{"compound": "Ni9AuSn2", "space_group": "P4/mmm, #123", "method": "DFT (r2SCAN)", "remark": "doubtful", "volume [Å³ per atom]": 12.5}
{"compound": "Sr4MgZnSb4", "space_group": "Cm, #8", "system": "+1.5% biaxial strain in the (001) plane", "method": "PET-OMAD-S (machine-learned potential)", "volume [Å³ per atom]": 32.4}
{"compound": "RuOCl2", "space_group": "Immm", "system": "at 2 GPa", "method": "r²SCAN+D3(BJ)", "volume [Å³ per atom]": 17.3}
{"compound": "V2MoO8", "space_group": "C2/m, #12", "system": "at 4 GPa", "method": "hybrid DFT (HSE06)", "volume [Å³ per atom]": 12.1, "observed": "V2MoO8 (Cmm2) at ambient pressure: volume 13.18 Å³/atom (diffraction)"}